Calculated properties

- luzonite-type In3GaAs4 in P-43m, neutral In vacancy, 32-atom cell: DFT-PBE (remark: doubtful) net spin moment of the cell 0.004 μB, largest spin moment on one atom 0.001 μB
- GaN in Cmc21, Zn_Ga, (11-20)-oriented, in-plane biaxial strain of -1.2%, 1 of 16 sites doped: PBEsol0 computed gap between filled and empty levels 0.000 eV
- CdCl2-type Cl2Co in R-3m: r2SCAN+rVV10 largest spin moment on one atom 2.602 μB; vs experiment: ordered moment = 3.1 μB (rhombohedral, for Co, neutron diffraction)
- hcp Rh: revPBE volume 14.3 Å³/atom; vs experiment: Rh (Fm-3m): volume = 13.75 Å³/atom (diffraction)
- 1T-LiS2Ti: DFT-PBEsol volume 15.4 Å³/atom; vs experiment: volume = 16.03 Å³/atom (diffraction)
- ordered LiGa0.5Al0.5O2 in C2/m: DFT-PBE (remark: without LO-TO splitting) highest zone-center phonon frequency 620 cm-1
- PdPt3Si4 in Pm, Ni_Pt (site 2 of 3), substitution level 1/12: PET-OMat-S (machine-learned potential) substitution energy 0.44 eV
- AlCu(10-10) slab in R-3m, 6.4 Å thick film: DFT-PBEsol work function 4.36 eV
- TiSi3O8 in C2/m, neutral H interstitial, 36-atom cell, from the pure elements: DFT (r2SCAN) (remark: doubtful: it includes the strain energy of another functional's geometry) formation energy 0.90 eV
- zinc-blende Si0.5Ge0.5, Bi_Si, substitution level 1/27: DFT-PBEsol substitution energy 1.39 eV
- ordered MgZnSi0.5Ge0.5O4 in Imm2: DFT-PBE longitudinal speed of sound in a polycrystal 7.712 km/s, transverse speed of sound in a polycrystal 4.214 km/s, elastic Debye temperature 644.6 K
- dhcp Cu(0001) slab, 10.4 Å thick film: DFT-PBEsol (remark: doubtful: the k-mesh, or the interpolation on it, may be too coarse) surface energy 1.64 J/m2; vs experiment: Cu (Fm-3m): mean surface energy = 1.65 J/m² (solid-vapour)
- CaHf2O5 in Cmcm: DFT (LDA) lattice constant a 3.909 Å, lattice constant b 10.57 Å, lattice constant c 10.77 Å
- CaCdF4 in Pmmn: DFT (r2SCAN) (remark: doubtful: it includes the strain energy of another functional's geometry) formation energy -3.37 eV/atom
- rock-salt GeSe in Fm-3m: DFT (LDA) highest zone-centre vibration of the computed cell 116.1 cm⁻¹
- GeMgO6Si2 in R3, sheet, number of layers: 1: rev-vdW-DF2 formation energy -2.43 eV/atom
- Ba2TiZrO6 in Fm-3m, Sb substituting for Zr, 1 in 4: PW91 (remark: doubtful) net spin moment of the cell 0.254 μB, largest spin moment on one atom 0.070 μB
- hcp Ru: PBEsol+SOC density of states within about 0.2 eV of the Fermi level 0.814 states/eV per atom, mean Fermi velocity 6.634 10⁵ m/s
- PtS4Sn in P3m1, Ga_Pt, substitution level 1/4: DFT-PBE (remark: doubtful: it includes the strain energy of another functional's geometry) substitution energy 0.40 eV
- B2 AlSc, Au_Al, substitution level 1/16: RPBE density of states within about 0.4 eV of the Fermi level 0.569 states/eV per atom
- As2Mo in C2/m: DFT-PBEsol volume 16.6 Å³/atom; vs experiment: As2Mo (C2): volume = 16.77 Å³/atom (diffraction)
- Hg2Te3Zn in C2, neutral Hg_Zn, biaxially strained by -2% in the (100) plane (ordered-cell indices), supercell of 24 atoms, chemical potentials of the pure elements: DFT-PBE (remark: doubtful: it includes the strain energy of another functional's geometry) formation energy 0.69 eV
- ordered Al0.5In0.5GaCuO4 in Pm: DFT-PBE volume 11.2 Å³/atom
- Pb4SnSe5 in R-3m, (010) surface, 8.6 Å film: LAK (remark: doubtful: it includes the strain energy of another functional's geometry) surface energy 0.19 J/m2
- Cu4ScY3 in Im-3m, neutral V_Y, 32 atoms per supercell: DFT-PBE density of states within about 0.4 eV of the Fermi level 0.788 states/eV per atom
- C3W2Zr2 in R3m, Fe_W (site 1 of 2), substitution level 1/8: DFT (r2SCAN) density of states within about 0.4 eV of the Fermi level 0.356 states/eV per atom, spin polarisation near the Fermi level -7.23 %, net spin moment of the cell 2.715 μB, largest spin moment on one atom 2.559 μB
- beta-N4Si3, Al_Si, substitution level 1/12: DFT-PBE lattice constant a 7.708 Å, lattice constant c 2.938 Å, mean distance from the doped site to its 4 nearest neighbours 1.842 Å, change in volume per atom 1.663 %
- rock-salt FNa(001) slab in Fm-3m, 9.4 Å thick film: DFT-PBE electron affinity 1.17 eV
- face-centered cubic Ag(111) slab, 9.6 Å thick film: DFT-PBE (remark: doubtful) surface energy 0.71 J/m2; vs experiment: Ag (Fm-3m): mean surface energy = 1.14 J/m² (crystal-vapour)
- ordered Sn0.8Ge0.2Se0.2Te0.8 in Cm, Li_Sn (site 1 of 4), 25% Li doping: DFT-PBEsol computed gap between filled and empty levels 0.000 eV
- C6Nb3Ta2Ti in Pm, Cl_C (next to 1 Nb, 4 Ta and 1 Ti), 16.7% Cl doping: DFT-PBE density of states within about 0.4 eV of the Fermi level 0.433 states/eV per atom
- NbO4Ti in P21/c: MACE-MPA-0 (machine-learned potential) formation energy -2.88 eV/atom